formula & space group & case & theory & remark & result & lab value \\
\hline
SnGeHfZrO6 & R3m & - & MACE-MPA-0 (machine-learned potential) & - & formation energy -2.62 eV/atom & - \\
ordered In0.5Ga0.5S0.5Se0.5 & P3m1, No. 156 & -1.5% biaxial strain in the (0001) plane & GLLB-SC & - & electron effective mass 0.16 m_e & - \\
La2Ag4TlCd & P4/mmm & - & DFT-PBE & without LO-TO splitting & highest zone-center phonon 130 cm-1 & - \\
BiSbSeTe2 & - & 2D sheet, -3% biaxial strain in its plane & DFT-PBEsol & doubtful & electron affinity 4.00 eV & - \\
ordered Sn0.1Si0.4Ge0.5 & R3m, No. 160 & - & TPSS & doubtful: it includes the strain energy of another functional's geometry & formation energy 0.08 eV/atom & - \\
CsNaMnH6 & F-43m & - & DFT-HSE06 & - & magnetic moment 0.33 μB/atom & - \\
Mo2AlCuO8 & P2, No. 3 & - & PET-MAD-S 1.6 (machine-learned potential) & - & volume 10.3 Å³/atom & - \\
Hf3Si3As8 & Imm2, No. 44 & - & DFT-r2SCAN & - & volume 22.2 Å³/atom & - \\
InAuS3 & C2/c & -2.4% biaxial strain in the (100) plane & DFT-PBEsol & - & electron effective mass 0.53 m_e & - \\
HgBe3S2Se2 & P3m1 & - & DFT-PBEsol & - & static dielectric constant 10.1 & - \\
NiPd2IrSi4 & Pm, No. 6 & - & DFT-PBE & - & theoretical band gap 0.00 eV & - \\
SnAu5 & R32, No. 155 & - & DFT-PBE & - & density of states within about 0.2 eV of the Fermi level 0.266 states/eV per atom & - \\
GaAl4YN6 & P3m1, No. 156 & - & r2SCAN+rVV10 & - & formation energy -1.44 eV/atom & - \\
TiSiN2O & Cm, No. 8 & - & MACE-MPA-0 (machine-learned potential) & - & bulk modulus 97 GPa & - \\
MnNiB2P2 & Pm & +2.4% biaxial strain in the (010) plane & MACE-MPA-0 (machine-learned potential) & - & volume 10.9 Å³/atom & - \\
NaFeHfO4 & Pmc21 & - & DFT-r2SCAN & - & largest spin moment on one atom 4.150 μB & - \\
Al2AsSb & R3m & - & DFT-PBEsol & doubtful: it includes the strain energy of another functional's geometry & formation energy -0.24 eV/atom & - \\
CoSc2SiN4 & P-6m2, No. 187 & - & DFT-PBE & - & volume 11.6 Å³/atom & - \\
FeTiLa2O6 & Fm-3m, No. 225 & - & DFT (LDA) & - & magnetic moment 0.39 μB/atom & - \\
ordered Zr0.5Ti0.5Se2 & P2/m, No. 10 & -1.2% biaxial strain in the (100) plane & r2SCAN+D3(BJ) & - & volume 23.3 Å³/atom & unstrained Zr0.5Ti0.5Se2 (P2/m): volume = 23.13 Å³/atom (diffraction) \\
Sn3Se5Te & - & sheet & DFT-r2SCAN & doubtful & electron affinity 5.19 eV & - \\
ordered AlP0.5As0.5 & R3m, No. 160 & +2.4% biaxial strain in the (0001) plane & DFT-PBE & - & lattice constant a 4.067 Å; lattice constant c 19.24 Å; density 2.889 g/cm³; mean distance to the nearest neighbour 2.428 Å; shortest distance from As to its first shell of neighbours 2.481 Å; longest distance from As to its first shell of neighbours 2.489 Å & - \\
ZrLi2TeO6 & R3, No. 146 & +1.6% biaxial strain in the (0001) plane, other dimensions held & LDA+SOC & - & energy relative to the unstrained cell 4.877 meV/atom; mean in-plane stress, positive in tension 4.510 GPa & - \\
Cr3GaP & P-421m & - & r2SCAN+rVV10 & - & density of states within about 0.2 eV of the Fermi level 0.322 states/eV per atom & - \\
Sc4GaN5 & I4/mmm & - & PET-OMAD-S (machine-learned potential) & - & volume 10.9 Å³/atom & - \\
SnSe2 & - & sheet, -1.2% biaxial strain in its plane & SevenNet-0+D3(BJ) (machine-learned potential) & - & energy relative to the unstrained cell 2.287 meV/atom; mean in-plane stress, positive in tension -0.746 N/m & - \\
TaWSe3Te & P3m1 & - & rev-vdW-DF2 & - & density 8.961 g/cm³; mean distance to the nearest neighbour 2.610 Å; lattice constant a 3.427 Å; lattice constant c 13.29 Å; mean distance from the W site to its 6 nearest neighbours 2.572 Å & - \\
BaTiGe & P4/nmm & +1.6% biaxial strain in the (001) plane & DFT-PBE & - & theoretical band gap 0.00 eV & - \\
Ga5InTe6 & - & 2D sheet, +2.4% biaxial strain in its plane & DFT-PBEsol & - & theoretical band gap 1.38 eV & - \\
zinc-blende AlN & - & -1% biaxial strain in the (111) plane & PBE+D3(BJ)-ATM & - & theoretical band gap 3.28 eV & unstrained AlN (zincblende, F-43m): band gap = 5.34 eV \\
ZnHg2Pb3Te6 & P3m1, No. 156 & - & DFT-PBEsol & - & theoretical smallest direct gap 0.331 eV & - \\
ordered Zr2AlSb0.5P0.5 & Pm, No. 6 & +3% biaxial strain in the (001) plane & DFT-PBE & - & volume 20.5 Å³/atom & - \\